First-principles data

With PBE+rVV10L, we obtain for trigonal Ti₂C in R3̄m (remark: doubtful: it includes the strain energy of another functional's geometry) a formation energy of -0.7 eV/atom.
Calculations on Hf₃Si₃N₈ in Imm2 with GGA-PBEsol (remark: doubtful: it includes the strain energy of another functional's geometry) yield a formation energy of -1.2 eV/atom.
With GGA-PBEsol, we obtain for GaAl₃Sb₂As₂ in Amm2 a formation energy of -0.2 eV/atom.
Calculations on Cu₃TaTeSe₃ in R3m with PET-OMat-S+D3(BJ) (machine-learned potential) yield a formation energy of -0.4 eV/atom.
Calculations on BiSbS₃ in R3m with PBE+D3(BJ) yield a formation energy of -0.4 eV/atom.
With MACE-MPA-0 (machine-learned potential), we obtain for BaSrSb₆ in P4/mmm a formation energy of -0.4 eV/atom.
Calculations on LiAgBa2F6 in Fm-3m with SevenNet-l3i5 (machine-learned potential) yield a formation energy of -3.0 eV/atom.
Calculations on InAl2P2As in P3m1 with PBEsol+D3 (remark: doubtful: it includes the strain energy of another functional's geometry) yield a formation energy of -0.4 eV/atom.
With PBE+D3(BJ), we obtain for SnSSe in C2/m a formation energy of -0.5 eV/atom.
With SevenNet-l3i5 (machine-learned potential), we obtain for a nanosheet of 1T-PtSSe (layer number N = 1) (remark: doubtful: it includes the strain energy of another functional's geometry) a formation energy of -0.4 eV/atom.
Calculations on KAuS in Cmcm with r²SCAN yield a formation energy of -0.9 eV/atom.
Calculations on orthorhombic PtSi with GGA-PBEsol (remark: doubtful: it includes the strain energy of another functional's geometry) yield a formation energy of -0.7 eV/atom. Experiment gives PtSi (Pnma) a formation enthalpy of -120 kJ/mol (298.15 K).